Calculated properties

PET-OMat-S (machine-learned potential) run on Li2CdSnSe4 (I-42m) finished: atomic volume = 27 Å^3/atom [measured: Li2CdSnSe4 (Pna21): volume = 25.80 Å³/atom (293 K, diffraction)]
rigid-ion Morse (force field) run on SnGeSi2O8 (Pm), -0.75% biaxial strain in the (001) plane finished: atomic volume = 9 Å^3/atom
PBE run on Co2PdPtCu4 (P4mm), +0.75% biaxial strain in the (001) plane finished: atomic volume = 13 Å^3/atom
PET-OMat-S (machine-learned potential) run on CuHg4As3 (P-6m2) finished: atomic volume = 24 Å^3/atom
RPBE run on Mg3F2Br4 (I4/mmm), +2.4% biaxial strain in the (001) plane finished: atomic volume = 29 Å^3/atom
r2SCAN run on Mg2Bi (I4/mmm) finished: atomic volume = 26 Å^3/atom
SevenNet-l3i5+D3(BJ) (machine-learned potential) run on marcasite-type RuAs2, +2% biaxial strain in the (001) plane finished: atomic volume = 17 Å^3/atom [measured: unstrained RuAs2 (Pnnm): volume = 16.61 Å³/atom (diffraction)]
PBEsol run on orthorhombic TiNiSi (Pnma) finished: atomic volume = 13 Å^3/atom [measured: volume = 13.19 Å³/atom (diffraction)]
rev-vdW-DF2 run on Ba2CuO2Te (P4/mmm) finished: atomic volume = 23 Å^3/atom
PBEsol run on V3BiSb (R-3m), +1% biaxial strain in the (0001) plane finished: atomic volume = 18 Å^3/atom
PBE run on ordered Mg0.25Zn0.75O (P3m1), -2% uniaxial strain along [0001] finished: atomic volume = 12 Å^3/atom
PBEsol run on TaW2Mo2 (C2/m), -0.8% biaxial strain in the (001) plane finished: atomic volume = 16 Å^3/atom
PBE+D3(BJ) run on TiPb2S6 (P-3m1), +1.5% biaxial strain in the (0001) plane finished: atomic volume = 22 Å^3/atom
PBEsol run on CdMn2SnO6 (P-3m1) finished: atomic volume = 12 Å^3/atom
PET-OMat-S (machine-learned potential) run on ordered Sn0.2Si0.8C (P3m1), -2.4% biaxial strain in the (0001) plane finished: atomic volume = 11 Å^3/atom
PBEsol run on ordered Zr0.8Hf0.2O2 (R-3m) finished: atomic volume = 11 Å^3/atom